DFT results

Task: estimate the PBE+D3(BJ) result for the (11-20) surface of BeZn3S3Se (P3m1) (3.7 Å film).
Answer: computed band-gap energy 3.41 eV

Q: What does HSE06@PBE give for a rock salt BaO(110) slab (Fm-3m, no. 225) (film thickness 7.8 Å)?
A: The computed band-gap energy is 2.88 eV.
Experiment gives bulk BaO (Fm-3m) a band gap of 4.2 eV (single crystal).

Q: What does DFT (PBE) give for CsLi₃S₂ (P-3m1, no. 164)?
A: The computed band-gap energy is 2.68 eV.

Task: estimate the DFT (PBE) result for Na₂NiF₆ (Fm-3m, no. 225).
Answer: computed band-gap energy 1.59 eV

Task: estimate the HSE06 hybrid DFT result for GeSi₄C₅ (R3m, no. 160).
Answer: computed band-gap energy 2.44 eV

Task: estimate the rVV10 result for a SnGe(001) slab (Pmma, no. 51) (12.5 Å slab, dangling bonds saturated with H).
Answer: computed band-gap energy 0.00 eV

Task: estimate the DFT (PBE) result for a scheelite LuVO₄(001) slab (film thickness 5.5 Å).
Answer: computed band-gap energy 2.97 eV
When bulk LuVO4 (I41/amd) is measured, the band gap is 3.8 eV (single crystal).

Task: estimate the DFT (PBEsol) result for alpha-NaFeO2-type KBiS₂.
Answer: computed band-gap energy 1.40 eV
Experiment gives it a band gap of 1.55 eV (powder, diffuse reflectance).